{"compound": "α-Al2O3", "space_group": "R-3c", "method": "GGA-PBE", "atomic volume [A^3/atom]": 8.8, "measured": "volume = 8.47 Å³/atom (300 K, diffraction)"}
{"compound": "Ba2Ca(BO3)2", "space_group": "R-3m, #166", "method": "r²SCAN", "ΔE_f [eV per atom]": -3.10}
{"compound": "NaOH·3H2O", "space_group": "P63, #173", "method": "r²SCAN+rVV10", "total magnetic moment per atom [μ_B/atom]": 0.00}
{"compound": "VO2(B)", "space_group": "C2/m, #12", "method": "r²SCAN", "atomic volume [A^3/atom]": 11.3, "measured": "volume = 11.42 Å³/atom (diffraction)"}
{"compound": "Cm3NiPd2", "space_group": "Cmcm, #63", "method": "r²SCAN", "maximum magnetic moment on an individual atom [μ_B]": 6.86, "J_s [T]": 0.00, "abs(P(E_F)) [%]": 0.0, "min(E_non-FM) − E_FM [meV per magnetic atom]": -21}
{"compound": "Li2Mn2(SO4)3", "space_group": "I-4, #82", "method": "r²SCAN+U", "maximum magnetic moment on an individual atom [μ_B]": 4.11, "J_s [T]": 0.00, "min(E_non-FM) − E_FM [meV per magnetic atom]": -1}
{"compound": "PbMnSi2O6", "space_group": "C2, #5", "method": "r²SCAN+U", "mass density [g/cm^3]": 5.12}
{"compound": "MnCrO4", "space_group": "Cmcm, #63", "method": "r²SCAN", "mass density [g/cm^3]": 3.88, "E_hull (compound itself excluded from the hull) [meV atom⁻¹]": 121, "crystal binding energy relative to isolated atoms [eV per atom]": 4.99}
{"compound": "Rb2AuSb", "space_group": "Cmcm, #63", "method": "GGA-PBE", "mass density [g/cm^3]": 5.16, "E_hull (compound itself excluded from the hull) [meV atom⁻¹]": -68, "crystal binding energy relative to isolated atoms [eV per atom]": 2.32}
{"compound": "Ra2BaTeO6", "space_group": "C2/m", "method": "r²SCAN", "ΔE_f [eV per atom]": -2.43}
{"compound": "Hf2FeP2", "space_group": "P63/mmc, #194", "system": "without spin polarization", "method": "r²SCAN", "ΔE_f [eV per atom]": -1.00}
{"compound": "Na2CoTiO4", "space_group": "P2/c, #13", "method": "r²SCAN", "mass density [g/cm^3]": 4.28, "E_hull (compound itself excluded from the hull) [meV atom⁻¹]": 21, "crystal binding energy relative to isolated atoms [eV per atom]": 5.14}